DFT results

Task: estimate the RPBE result for an ultrathin sheet of CoVS2Br2 (isotropic in-plane strain of +1.5%).
Answer: max. atomic spin moment m_s 1.649 μ_B

Q: What does PBE give for Ti10NiAl4Sb in #97?
A: The max. atomic spin moment m_s is 0.000 μ_B.

Q: What does LDA+U give for rutile manganous fluoride (remark: not the ground state)?
A: The max. atomic spin moment m_s is 4.681 μ_B.
In experiments on it, the ordered moment is 5 μB (rutile, for Mn).

Task: estimate the PBEsol result for YbMn2Sb2 in #164 (biaxial ε_∥ = -3%, (0001) plane) (remark: 4f moments left out).
Answer: max. atomic spin moment m_s 3.510 μ_B, energy relative to the unstrained structure 10.27 meV atom⁻¹ and avg. in-plane stress (+ = tension) -2.135 GPa
Measurements on unstrained YbMn2Sb2 (trigonal CaAl2Si2-type, P-3m1) find an ordered moment of 3.6 μB (for Mn, neutron diffraction).

Task: estimate the r2SCAN result for AgPtCrF6 in P31c.
Answer: max. atomic spin moment m_s 2.900 μ_B

Task: estimate the PW91+U result for cubic spinel CuRh2O4 (at 9 GPa).
Answer: max. atomic spin moment m_s 0.193 μ_B
When CuRh2O4 (I41/amd) is measured, the ordered moment is 0.56 μB (for Cu, reduced by quantum fluctuations, at 4 K, by neutron diffraction, on a powder).

Q: What does r2SCAN give for V8Mn2O15F5 in #38?
A: The max. atomic spin moment m_s is 4.100 μ_B.

Task: estimate the vdW-DF result for CrMnP2S6 in C2 (+1.5% biaxial strain in the (001) plane, other dimensions held).
Answer: max. atomic spin moment m_s 4.317 μ_B, energy relative to the unstrained structure 3.758 meV atom⁻¹ and avg. in-plane stress (+ = tension) 1.708 GPa

Q: What does PBE give for FePb2TaO6 in #225 (with the lattice vectors of ScPb2TaO6)?
A: The max. atomic spin moment m_s is 4.019 μ_B.
In the lab, unstrained FePb2TaO6 (alloy, R3m) shows an ordered moment of 3.08 μB (for Fe, 10 K, neutron powder diffraction).

Task: estimate the PBE result for Mn2STe in #187 ([11-20], [0001] shear strain component = +1.2%).
Answer: max. atomic spin moment m_s 3.928 μ_B, energy relative to the unstrained structure 0.127 meV atom⁻¹ and τ 0.183 GPa

Task: estimate the r2SCAN result for NiCrO4 in Cmcm (+1% uniaxial strain along [100], other dimensions held).
Answer: max. atomic spin moment m_s 1.590 μ_B, energy relative to the unstrained structure 0.702 meV atom⁻¹ and uniaxial tensile stress (negative in compression) 2.400 GPa

Q: What does WC give for EuAl2Si2 in #164 (+0.5% uniaxial strain parallel to [0001])?
A: The max. atomic spin moment m_s is 6.674 μ_B.

Task: estimate the PBE result for Pb2TiTaO6 in #123 (+1% [100] uniaxial strain, lateral dimensions fixed) (remark: doubtful).
Answer: max. atomic spin moment m_s 0.472 μ_B

Task: estimate the WC result for an ultrathin sheet of BiVBr6.
Answer: max. atomic spin moment m_s 1.860 μ_B

Q: What does HSE06 give for KBiCrO3 in #44?
A: The max. atomic spin moment m_s is 2.575 μ_B.

Task: estimate the PBE+U result for Na2Co2Ge2O7 in #40.
Answer: max. atomic spin moment m_s 2.680 μ_B

Task: estimate the r2SCAN result for ZrVCl6 in Fm-3m (remark: not the ground state).
Answer: max. atomic spin moment m_s 2.535 μ_B

Q: What does PBEsol give for Sr2HfMnO6 in #123 (biaxial ε_∥ = +2.4%, (001) plane) (remark: not the ground state)?
A: The max. atomic spin moment m_s is 2.756 μ_B and the avg. in-plane stress (+ = tension) is 8.079 GPa.

Q: What does PBE+U give for Na8VO6 in #1?
A: The max. atomic spin moment m_s is 0.970 μ_B.

Q: What does rSCAN give for Cu2V2O7 in C2/m?
A: The max. atomic spin moment m_s is 0.609 μ_B.
As measured, Cu2V2O7 (Fdd2) has an ordered moment of 0.84 μB (for Cu, 5 K, neutron powder diffraction).

Q: What does r2SCAN give for AgCuCr3O7 in #69?
A: The max. atomic spin moment m_s is 2.480 μ_B.

Task: estimate the PBE result for Pd4Ni3Ga7 in #146.
Answer: max. atomic spin moment m_s 0.000 μ_B

Q: What does PBE give for YMn6Ge6 in #191?
A: The max. atomic spin moment m_s is 2.110 μ_B.
Experimentally, YMn6Ge6 (P6/mmm) has an ordered moment of 1.98 μB (for Mn, 2 K, neutron diffraction).

Task: estimate the PBE+U result for Ba2Y2Fe4O11 in #65.
Answer: max. atomic spin moment m_s 4.250 μ_B

Q: What does PBE give for a sheet of CoCl2 (+4% uniaxial strain along a shortest lattice vector)?
A: The max. atomic spin moment m_s is 2.469 μ_B, the energy relative to the unstrained structure is 4.380 meV atom⁻¹ and the 2D uniaxial stress σ (positive in tension) is 1.128 N/m.

Task: estimate the PBE+U result for SrNi3Mn4O12 in #204.
Answer: max. atomic spin moment m_s 3.290 μ_B

Q: What does PBE give for barium manganese tetrafluoride in #36 (opposite spins on successive (001) layers)?
A: The max. atomic spin moment m_s is 4.551 μ_B and the energy referenced to the solution from a ferromagnetic initial guess is -15.14 meV per Mn atom.
When BaMnF4 (Cmc21) is measured, the ordered moment is 4.8 μB (for Mn, neutron diffraction).

Q: What does PBE+U give for BaCr2Al2O7 in #63?
A: The max. atomic spin moment m_s is 2.960 μ_B.

Q: What does HSE03 give for a sheet of FeI2?
A: The max. atomic spin moment m_s is 3.579 μ_B.

Task: estimate the PBEsol result for CuNi2O4 in #227 (biaxial ε_∥ = +0.8%, (001) plane).
Answer: max. atomic spin moment m_s 0.247 μ_B and energy relative to the unstrained structure 0.356 meV atom⁻¹

Task: estimate the optB88-vdW result for Ca2FeSbO6 in #11 (biaxial ε_∥ = +4.5%, (100) plane) (remark: not the ground state).
Answer: max. atomic spin moment m_s 3.843 μ_B

Task: estimate the LAK result for CaSrMn2O6 in #123 (remark: not the ground state).
Answer: max. atomic spin moment m_s 2.834 μ_B